Simulation summary

PBEsol run on Cu₄CdMnSi₂Se₈ (Pm, no. 6) finished: crystallographic density Dx = 5.348 g/cc, average nearest-neighbor distance = 2.355 Å, a = 6.481 Å, lattice constant b = 7.905 Å, c = 6.725 Å, cell angle beta (conventional cell) = 90.04 degrees
PBEsol run on CsCl-type RhTi finished: crystallographic density Dx = 8.648 g/cc, average nearest-neighbor distance = 2.659 Å, a = 3.071 Å, ⟨dNN⟩ (Ti site, 8-fold coordination) = 2.659 Å; vs experimental value: a = 3.126 Å (CsCl type, 1273 K, X-ray diffraction); RhTi (phase not stated): density = 8.31 g/cm³
PBE run on TlAgTiMg (F4̄3m, no. 216) finished: crystallographic density Dx = 8.111 g/cc, average nearest-neighbor distance = 2.946 Å, a = 6.803 Å, ⟨dNN⟩ (Ti site, 8-fold coordination) = 2.946 Å
PBEsol run on TiSi3O8 (C222) finished: crystallographic density Dx = 3.860 g/cc, average nearest-neighbor distance = 1.793 Å, a = 5.046 Å, lattice constant b = 8.776 Å, c = 5.054 Å, ⟨dNN⟩ (Si site, 6-fold coordination) = 1.796 Å
r2SCAN+D3(BJ) run on Se (R3̄, no. 148) finished: crystallographic density Dx = 4.808 g/cc, average nearest-neighbor distance = 2.368 Å, a = 11.25 Å, shortest Se–X distance (X any atom) = 2.368 Å; vs experimental value: density = 4.71 g/cm³ (rhombohedral Se6 (cyclohexaselenium), 293 K, X-ray density, X-ray diffraction), a = 11.36, c = 4.43 Å (rhombohedral)
r²SCAN run on Ti₂HfBa₃O₉ (Cmmm, no. 65) finished: crystallographic density Dx = 6.883 g/cc, average nearest-neighbor distance = 2.156 Å, a = 5.725 Å, lattice constant b = 17.17 Å, c = 4.075 Å, ⟨dNN⟩ (Hf site, 6-fold coordination) = 2.076 Å
rev-vdW-DF2 run on AlAs (P6₃/mmc, no. 194) finished: crystallographic density Dx = 3.115 g/cc, average nearest-neighbor distance = 2.364 Å, a = 4.095 Å, c = 7.481 Å, ⟨dNN⟩ (Al site, 3-fold coordination) = 2.364 Å; vs experimental value: AlAs (F-43m): density = 3.73 g/cm³ (300 K)
PBE run on InCuPd (P3m1, no. 156) finished: crystallographic density Dx = 9.666 g/cc, average nearest-neighbor distance = 2.668 Å, a = 4.378 Å, c = 2.948 Å, ⟨dNN⟩ (Pd site, 11-fold coordination) = 2.868 Å
rev-vdW-DF2 run on BiAuNCl (R3m, no. 160) finished: crystallographic density Dx = 9.548 g/cc, average nearest-neighbor distance = 2.550 Å, a = 3.841 Å, c = 18.59 Å, ⟨dNN⟩ (Au site, 6-fold coordination) = 2.730 Å
PBEsol run on BiCsO₃ (Pm3̄m, no. 221), under uniaxial strain of -2.4% in the [001] direction finished: crystallographic density Dx = 8.049 g/cc, average nearest-neighbor distance = 2.327 Å, minimum first-shell distance around Bi = 2.119 Å, largest Bi–ligand distance in the first coordination shell = 2.179 Å, average strain perpendicular to the loading direction = 0.364 %
rev-vdW-DF2 run on Re₂S₃Te (Pmn2₁, no. 31) finished: crystallographic density Dx = 8.433 g/cc, average nearest-neighbor distance = 2.444 Å, a = 3.288 Å, lattice constant b = 12.95 Å, c = 5.516 Å, ⟨dNN⟩ (Re site, 6-fold coordination) = 2.489 Å
PBE run on CePdBi (F-43m) finished: crystallographic density Dx = 9.338 g/cc, average nearest-neighbor distance = 2.974 Å, a = 6.868 Å, ⟨dNN⟩ (Ce site, 4-fold coordination) = 2.974 Å; vs experimental value: a = 6.818 Å (powder, X-ray diffraction)
PBE run on CuAl₃S₃Te₂ (P6̄2m, no. 189) finished: crystallographic density Dx = 3.217 g/cc, average nearest-neighbor distance = 2.343 Å, a = 8.815 Å, c = 3.803 Å, ⟨dNN⟩ (Al site, 2-fold coordination) = 2.263 Å
LDA run on PbMgPt (Imma, no. 74) finished: crystallographic density Dx = 11.95 g/cc, average nearest-neighbor distance = 2.743 Å, a = 5.574 Å, lattice constant b = 6.115 Å, c = 6.956 Å, ⟨dNN⟩ (Mg site, 12-fold coordination) = 3.023 Å
LDA run on CO₂ (Fm3̄m, no. 225) finished: crystallographic density Dx = 3.488 g/cc, average nearest-neighbor distance = 1.895 Å, a = 4.376 Å, shortest C–X distance (X any atom) = 1.895 Å; vs experimental value: CO2 (solid, Pa-3): density = 1557 kg/m³ (198 K)
r²SCAN run on Ta₂Ti₄CN (P3̄m1, no. 164) finished: crystallographic density Dx = 8.537 g/cc, average nearest-neighbor distance = 2.318 Å, a = 2.982 Å, c = 14.64 Å, ⟨dNN⟩ (Ta site, 12-fold coordination) = 2.993 Å